DFT results

wurtzite InN (P63mc) was studied in DFT-LDA (remark: doubtful), where its C$_{44}$ equals 48.64 GPa, its Poisson's ratio ν$_{H}$ in the Hill approximation equals 0.333, its Vickers hardness (empirical model) equals 8.273 GPa, its polycrystalline longitudinal sound velocity equals 5.560 km/s, its transverse acoustic velocity v$_{T}$ in polycrystalline form equals 2.782 km/s and its θ$_{D}$ from the mean sound velocity equals 375.8 K. Experimentally, it has a Vickers hardness of 11.2 GPa and a Debye temperature of 660 K (wurtzite, calorimetric, calorimetry). Experimentally, InN (P63mc) has a C44 of 55 GPa (film, grazing-incidence inelastic x-ray scattering).
chalcopyrite AgInSe$_{2}$ was studied in GGA-PBE, where its C$_{44}$ equals 19.68 GPa, its Poisson's ratio ν$_{H}$ in the Hill approximation equals 0.358, its polycrystalline longitudinal sound velocity equals 3.406 km/s, its transverse acoustic velocity v$_{T}$ in polycrystalline form equals 1.600 km/s and its θ$_{D}$ from the mean sound velocity equals 174.6 K. Experimentally, AgInSe2 (I-42d) has a longitudinal speed of sound of 3.296 km/s (tetragonal chalcopyrite, ceramic, ultrasonic resonance interference), a transverse speed of sound of 1.515 km/s (tetragonal chalcopyrite, ceramic, ultrasonic resonance interference) and a Debye temperature of 138 K (chalcopyrite, single crystal).
Within Stillinger-Weber (force field), Hg$_{4}$S$_{3}$Te$_{3}$Zn$_{2}$ (#156) is found to have a C$_{44}$ of 17.26 GPa.
Al$_{3}$Ge$_{2}$Ni$_{5}$ (#123) was studied in PET-OMat-S (machine-learned potential), where its C$_{44}$ equals 18.32 GPa.